Calculated properties

compound  space group  method  remark  ΔEf [eV per atom]  expt.
tetragonal AgMnSc2C  #123  HSE  -  -0.39  -
hexagonal silver(I) cyanide (AgCN)  #183  SevenNet-l3i5+D3(BJ) (machine-learned potential)  -  0.50  AgCN (R3m): formation enthalpy = 146 kJ/mol, or 0.5044 eV/atom (298 K, tabulated standard enthalpy)
monoclinic In3ZnSr2  #8  OFR2  doubtful: it includes the strain energy of another functional's geometry  -0.49  -
TiAuAl  Immm  BEEF-vdW  -  -0.41  -
tetragonal BeCaSi2As4  #82  r²SCAN  -  -0.29  -
cubic GaNaFr2F6  #225  r2SCAN+D3(BJ)-ATM  -  -3.04  -
rhombohedral AuNb2C  #166  LDA  -  -0.49  -
Li2HgPbTe4  I-42m  SOGGA  -  -0.32  -
orthorhombic hafnium monosilicide (HfSi)  #63  r2SCAN-L  doubtful: it includes the strain energy of another functional's geometry  -0.75  HfSi (Pnma): formation enthalpy = -142 kJ/mol (298 K)
rhombohedral BAl6Sb6As  #160  r2SCAN+SOC  doubtful: it includes the strain energy of another functional's geometry  -0.14  -
HfTaSi2C4  P3m1  WC  -  -0.06  -
monoclinic BiCd2Ba4As3  #8  r²SCAN  -  -1.10  -
Ta3TiW4  Cmmm  GGA-PBEsol  -  -0.05  -
hexagonal AlMg3B8  #191  GGA-PBEsol  -  -0.15  -
trigonal SnHf2SSe5  #156  r2SCAN+D3(BJ)  -  -1.23  -
monoclinic HgPb5Se6  #12  LDA  doubtful: it includes the strain energy of another functional's geometry  -0.42  -
trigonal IrLiS2  #156  GGA-PBEsol  -  -0.73  -
tetragonal Zr3Si  #139  GGA-PBEsol  -  -0.37  Zr3Si (P42/n): formation enthalpy = -52 kcal/mol (single crystal, 298.15 K)
orthorhombic Al5PN2Sb2  #44  GGA-PBEsol  -  -0.36  -
monoclinic GaInBP3  #8  GGA-PBEsol  -  -0.18  -
ZnAlBSe4  I-4  r2SCAN+D4  doubtful: it includes the strain energy of another functional's geometry  -0.65  -
trigonal AgAuCl6  #149  r2SCAN+SOC  -  -0.35  -
Ba2RuRhGe2  P-4m2  SCAN+rVV10  -  -0.68  -
rhombohedral AlRbSbH  #160  r2SCAN+D3(BJ)  doubtful: it includes the strain energy of another functional's geometry  -0.45  -